Calculated properties

Task: estimate the r2SCAN+rVV10 result for RuICl2 (space group Cmcm, #63).
Answer: atomic volume 26.1 Å^3/atom

Task: estimate the DFT-r2SCAN result for HfCuGa5 (space group P4/mmm).
Answer: atomic volume 16.5 Å^3/atom

Q: What does DFT-r2SCAN give for Zr3Pt12Ga (space group P4/mmm, #123)?
A: The atomic volume is 15.9 Å^3/atom.

Q: What does DFT-r2SCAN give for Fe2Pt3 (space group Fdd2, #43)?
A: The atomic volume is 14.5 Å^3/atom.

Task: estimate the r2SCAN+U result for Na2FeTeO6 (space group R3, #146).
Answer: atomic volume 12.2 Å^3/atom

Q: What does DFT-r2SCAN give for CuRhSe4 (space group C2/m, #12)?
A: The atomic volume is 19.7 Å^3/atom.

Q: What does DFT-r2SCAN give for Y5PdCu4 (space group P4/mmm)?
A: The atomic volume is 20.9 Å^3/atom.

Q: What does r2SCAN+U give for NpPO4 (space group P21/c, #14)?
A: The atomic volume is 12.6 Å^3/atom.

Task: estimate the DFT-r2SCAN result for Ra2LuRuO6 (space group Fm-3m, #225).
Answer: atomic volume 14.7 Å^3/atom

Q: What does DFT-r2SCAN give for Ba2IrZn (space group Amm2, #38)?
A: The atomic volume is 31.6 Å^3/atom.

Q: What does DFT-r2SCAN give for Ca2CdO3 (space group Immm, #71)?
A: The atomic volume is 13.5 Å^3/atom.

Q: What does r2SCAN+rVV10 give for ZrSe2I2 (space group C2/m, #12)?
A: The atomic volume is 32.6 Å^3/atom.

Q: What does DFT-r2SCAN give for TiPd6Pt (space group P4/mmm, #123)?
A: The atomic volume is 14.9 Å^3/atom.

Q: What does DFT-r2SCAN give for Ca2Pd5Ge2 (space group P4/mmm, #123)?
A: The atomic volume is 18.0 Å^3/atom.

Task: estimate the r2SCAN+U result for LiFeGaF6 (space group P42nm, #102).
Answer: atomic volume 11.0 Å^3/atom

Task: estimate the DFT-r2SCAN result for Pd3CuGa (space group Cmcm, #63).
Answer: atomic volume 13.9 Å^3/atom

Task: estimate the r2SCAN+U result for Na4MgNi4O10 (space group P1, #1).
Answer: atomic volume 10.2 Å^3/atom

Q: What does r2SCAN+rVV10 give for TiF4 (space group P21/c)?
A: The atomic volume is 12.3 Å^3/atom.

Task: estimate the r2SCAN+rVV10 result for C16H30Al2N2O2 (space group P-1, #2).
Answer: atomic volume 8.5 Å^3/atom

Task: estimate the r2SCAN+rVV10 result for Na2CaPbCl6 (space group R3, #146).
Answer: atomic volume 26.8 Å^3/atom

Q: What does DFT-r2SCAN give for Ba5SrPt3 (space group P2/m, #10)?
A: The atomic volume is 42.6 Å^3/atom.

Q: What does DFT-r2SCAN give for MgZrZn11 (space group C2/m, #12)?
A: The atomic volume is 15.1 Å^3/atom.

Task: estimate the DFT-r2SCAN result for TiMo6 (space group R-3m).
Answer: atomic volume 15.6 Å^3/atom

Q: What does DFT-r2SCAN give for CaSnS2 (space group Pmn21)?
A: The atomic volume is 24.3 Å^3/atom.

Task: estimate the DFT-r2SCAN result for CrNiAl12 (space group Amm2, #38).
Answer: atomic volume 15.1 Å^3/atom

Task: estimate the DFT-r2SCAN result for In5Sn7 (space group Pmm2, #25).
Answer: atomic volume 26.9 Å^3/atom

Task: estimate the DFT-r2SCAN result for ScZr3Ru4 (space group R-3m, #166).
Answer: atomic volume 17.1 Å^3/atom

Task: estimate the r2SCAN+rVV10 result for Rb2AlBr5 (space group I4mm).
Answer: atomic volume 35.0 Å^3/atom

Task: estimate the DFT-r2SCAN result for La5Cu2Zn5 (space group C2/m, #12).
Answer: atomic volume 24.6 Å^3/atom

Q: What does DFT-r2SCAN give for Ca2CuGa7 (space group P-4m2)?
A: The atomic volume is 18.9 Å^3/atom.

Q: What does r2SCAN+rVV10 give for Ga3Te3I (space group Pnma, #62)?
A: The atomic volume is 32.1 Å^3/atom.
Experimentally, it has a volume of 31.95 Å³/atom (diffraction).

Q: What does r2SCAN+U give for Mg2CoNpO6 (space group R3, #146)?
A: The atomic volume is 11.4 Å^3/atom.